Simulation summary

| compound | symmetry | method | computed band gap [eV] | experiment |
|---|---|---|---|---|
| gallium(II) sulfide | No. 166 | r2SCANh | 2.39 | GaS (3-layer polytype, R-3m): band gap = 2.55 eV (film, room-temperature photoluminescence) |